Simulation summary

Compound	Symmetry	System	Functional	Remark	Volume [Å³/atom]	experiment
La2Rh	R-3m	-1.6% biaxial strain in the (0001) plane	DFT (PBEsol)	-	29.8	-
Ba3La	P4/mmm	-	DFT-LDA	-	46.5	-
TaRu5Al4	P4/mmm	-	PET-OMat-S (machine-learned potential)	-	14.1	-
Sc8Zr2ZnHg	I4/mmm	-	r²SCAN+SOC	-	23.0	-
InSb3STeSe4	Cm	-	PET-OMAD-S+D3(BJ) (machine-learned potential)	-	24.9	-
LaPd2Al	P6_3/mmc	-	SCAN	-	20.5	-
MgYCu2	P4/mmm	-	DFT (PBEsol)	-	17.7	-
V4TiO8	C2/m	-	DFT (PBEsol)	not the ground state	10.4	-
fluorite-type LaH2	Fm-3m	-	vdW-DF-C09	-	14.6	volume 15.09 Å³/atom (diffraction)
NiAs-type RhBi	-	-	HISS	-	20.4	volume 20.55 Å³/atom (diffraction)
CaRhAlSi2	I-4m2	-	HSE06 hybrid DFT	-	16.9	-
La2RuSe	P4/mmm	-	HSE06 hybrid DFT	-	26.7	-
In2S	C2/m	-	HSE06 hybrid DFT	-	26.3	-
CuO	F-43m	+2.4% uniaxial strain along [110]	MACE-MPA-0 (machine-learned potential)	-	11.6	unstrained CuO (C2/c): volume 10.13 Å³/atom (diffraction)
AuPS2	Pm	+2% biaxial strain in the (100) plane	rVV10	-	23.3	-
orthorhombic LaInO3	Pnma	-	HSE06 hybrid DFT	-	14.0	volume 13.97 Å³/atom (295 K, diffraction)